Benchmark for CH3NH3AsO2·H2O (P21)

Volume. Calculations give 9.16 Å³/atom with r²SCAN+rVV10. In the lab it is 9.49 Å³/atom (100 K, diffraction).